Computed values

SrZn2Sb2 (space group P-3m1) by DFT-PBE => cell volume per atom 27.9 Å^3/atom [measured: volume 27.06 Å³/atom (diffraction)]
GeSb2Se4 (11-20) surface (space group R-3m, #166), film thickness 3.9 Å by DFT-PBEsol => specific surface energy 0.06 J/m^2
InNPSc (11-20) surface (space group R3m, #160), film thickness 5.6 Å by DFT-PBEsol => ionization energy 4.86 eV
LaO4P (space group I41/amd, #141) by DFT-PBEsol => formation enthalpy -3.12 eV/atom [measured: LaO4P (P21/c): formation enthalpy -3.445 eV/atom (powder, 298 K, oxide melt solution calorimetry)]
CdO4SiZn (space group I212121, #24), neutral V_O (site 1 of 2), 28 atoms per supercell by DFT-PBEsol => largest displacement of a host atom 0.603 Å
ReS3TeW (space group P21/m, #11), 2D sheet, 1-layer by r²SCAN+rVV10 (remark: doubtful) => work function Φ 4.87 eV
MoN2Ta (space group P-3m1, #164), C_N, doped with 25% carbon by DFT-r2SCAN => electronic density of states near the Fermi level (within about 0.4 eV) 0.311 states/eV per atom
AuF4K (space group I4/mcm, #140), Se_F, on 1 of 16 sublattice sites by DFT-PBEsol (remark: doubtful: it includes the strain energy of another functional's geometry) => ΔE_sub 3.56 eV
Al2C2Cr2MoNb (space group P3m1, #156), neutral V_Mo, 32 atoms per supercell by DFT-PBEsol (remark: doubtful: the average over energy may be far from the value at the Fermi level itself, and can even change the other way) => electronic density of states near the Fermi level (within about 0.4 eV) 0.571 states/eV per atom
AlO3Y (11-20) surface (space group R-3c, #167), film thickness 5.3 Å by DFT (LDA) (remark: doubtful: it includes the strain energy of another functional's geometry) => specific surface energy 1.57 J/m^2
Ga2LaPt3 (space group P6/mmm, #191), Al_Ga, doped with 25% aluminum by DFT-PBEsol (remark: doubtful) => electronic density of states near the Fermi level (within about 0.4 eV) 0.449 states/eV per atom
InGa2PAs2 (space group P3m1), (11-20) surface, 6.1 Å film by DFT-HSE06 => calculated electronic band gap 0.98 eV
MgSe4Sr3 (space group Pm-3m, #221) by DFT-PBEsol => transverse elastic wave velocity in the polycrystal 2.587 km/s, Debye temperature (elastic) 281.5 K
MoSeTe (space group Cm), neutral Te vacancy (site 1 of 4), 24-atom cell, from the pure elements by MACE-MPA-0 (machine-learned potential) (remark: doubtful: it includes the strain energy of another functional's geometry) => formation energy E_f 1.81 eV
HfN3TiZr (space group P3m1, #156) by SevenNet-0 (machine-learned potential) => elastic tensor component C44 146.3 GPa, Poisson's ratio (Hill) 0.325, longitudinal acoustic velocity (polycrystalline average) 6.812 km/s, transverse elastic wave velocity in the polycrystal 3.466 km/s, Debye temperature (elastic) 516.8 K
L12 NbZn3 by optB88-vdW => electronic density of states near the Fermi level (within about 0.4 eV) 0.360 states/eV per atom
GaInO3 (0001) surface (space group R-3, #148), film thickness 14.3 Å by DFT-PBE => ionization energy 6.11 eV
F3LiMn (space group R-3, #148), Cd_Li, on 1 of 8 sublattice sites by DFT-r2SCAN => cell length a 5.345 Å, lattice parameter c 13.87 Å, avg. dopant–NN distance (6 neighbors) 2.421 Å, change in average atomic volume 4.543 %
L10 PdPt by PET-OMAD-S (machine-learned potential) => G_VRH 55.95 GPa, isotropic Young's modulus in the Voigt–Reuss–Hill (VRH) scheme 155.7 GPa, ΔE_mix vs. Fm-3m Pt and Fm-3m Pd -41.78 meV atom⁻¹, Poisson's ratio (Hill) 0.391, longitudinal acoustic velocity (polycrystalline average) 4.285 km/s, transverse elastic wave velocity in the polycrystal 1.813 km/s
AlGa6InN8 (space group Cm, #8) by mBJ => hole effective mass m_h* harmonically averaged over directions 0.794 m_0
ordered Si1.5Ge0.5C (space group P3m1, #156), neutral Si_i, 24 atoms per supercell by DFT-PBEsol => electronic density of states near the Fermi level (within about 0.4 eV) 0.198 states/eV per atom
ordered In0.8Ga0.2As (11-20) surface (space group R3m, #160), film thickness 8.5 Å by WC => ionization energy 4.92 eV
Zr, (111)-oriented film, approximately 10 Å thick by DFT-PBEsol => work function Φ 4.36 eV
rock-salt PbS (space group Fm-3m), (001) surface, 11.7 Å film by DFT-PBE (remark: doubtful: it includes the strain energy of another functional's geometry) => specific surface energy 0.13 J/m^2